Q: What does DFT (r2SCAN) give for the (101) surface of BaSrCl4 in P4/mmm (4.1 Å film)?
A: The ionization energy is 7.33 eV.

Q: What does DFT (PBE) give for a 2D form of ordered Sb2Te1.75S1.25 (remark: doubtful)?
A: The ionization energy is 5.09 eV.

Task: estimate the DFT (LDA) result for a (10-10)-oriented surface of aluminum gallium nitride Al5GaN6 in P31m, no. 157 (thickness t = 14.1 Å).
Answer: ionization energy 6.12 eV

Q: What does HSE06@PBE give for the (11-20) surface of MgCdTe2 in P3m1 (6.9 Å film)?
A: The ionization energy is 6.05 eV.

Task: estimate the DFT (r2SCAN) result for a 2D form of Ge2Sb2Se5.
Answer: ionization energy 5.32 eV

Q: What does DFT (PBE) give for the (110) surface of rock-salt ScN in Fm-3m (6.4 Å film)?
A: The ionization energy is 3.51 eV.

Q: What does DFT (PBE) give for a (010)-oriented surface of Pb3SSeTe in Imm2, no. 44 (thickness t = 9.5 Å)?
A: The ionization energy is 4.57 eV.

Q: What does r2SCAN+rVV10 give for a (001)-oriented surface of Ge6Si in C2/m, no. 12 (H-terminated 9.2 Å slab)?
A: The ionization energy is 4.54 eV.

Task: estimate the DFT (PBEsol) result for a (010)-oriented surface of disilicon dinitride oxide in Cmc21, no. 36 (thickness t = 5.5 Å).
Answer: ionization energy 6.13 eV

Q: What does DFT (LDA) give for a 2D form of GeBiInTe4 (+1% in-plane biaxial strain) (remark: doubtful)?
A: The ionization energy is 5.25 eV.

Task: estimate the DFT (LDA) result for a 2D form of α-tin(II) selenide in Pnma, no. 62 (3 monolayers).
Answer: ionization energy 4.69 eV
In experiments on SnSe (orthorhombic (GeS-type, Pnma)), the ionisation energy is 4.92 eV ((100) face, XPS secondary cut-off).

Q: What does rev-vdW-DF2 give for a 2D form of lead(II) selenide in Cmcm, no. 63 (1-layer)?
A: The ionization energy is 4.65 eV.

Task: estimate the DFT (PBEsol) result for the (010) surface of Cd2SnO4 in Pbam (5.0 Å film).
Answer: ionization energy 5.72 eV

Q: What does HSE06@PBE give for a sheet of SnGeSe2 in P21/m (1 layer) (remark: doubtful)?
A: The ionization energy is 4.51 eV.

Q: What does rev-vdW-DF2 give for a 2D form of β-gallium(II) selenide (4 monolayers)?
A: The ionization energy is 5.42 eV.
As measured, GaSe (P-6m2) has an ionisation energy of 5.4 eV (ultraviolet photoemission in ultrahigh vacuum).

Q: What does PBEsol+D3 give for a 2D form of lead cadmium telluride PbCdTe2 in R3m, no. 160 (2 monolayers) (remark: doubtful)?
A: The ionization energy is 4.99 eV.

Q: What does DFT (LDA) give for a (100)-oriented surface of gallium aluminum arsenide GaAl2As3 in Imm2, no. 44 (thickness t = 6.1 Å)?
A: The ionization energy is 5.36 eV.

Task: estimate the DFT (PBEsol) result for a (11-20)-oriented surface of wurtzite cadmium(II) sulfide (thickness t = 8.3 Å).
Answer: ionization energy 6.13 eV
As measured, CdS (P63mc) has an ionisation energy of 7.26 eV (photoemission).

Task: estimate the DFT (PBE) result for a 2D form of Ga4Te2SeS (remark: doubtful).
Answer: ionization energy 5.54 eV

Task: estimate the DFT (PBEsol) result for a (110)-oriented surface of Sn2F3I in Cmcm, no. 63 (thickness t = 8.1 Å).
Answer: ionization energy 5.52 eV

Q: What does DFT (LDA) give for a 2D form of InSb3Te6 in Pm, no. 6 (1-layer) (remark: doubtful)?
A: The ionization energy is 4.94 eV.

Task: estimate the hybrid DFT (HSE06) result for a (11-20)-oriented surface of strontium magnesium nitride SrMg2N2 in P-3m1, no. 164 (thickness t = 3.6 Å).
Answer: ionization energy 3.61 eV

Task: estimate the HSE03 result for a (11-20)-oriented surface of B2NP in R3m, no. 160 (thickness t = 8.7 Å).
Answer: ionization energy 5.14 eV

Task: estimate the BLYP result for a 2D form of ordered W0.5Mo0.5Te2 in Cm, no. 8 (3 monolayers) (remark: doubtful).
Answer: ionization energy 4.43 eV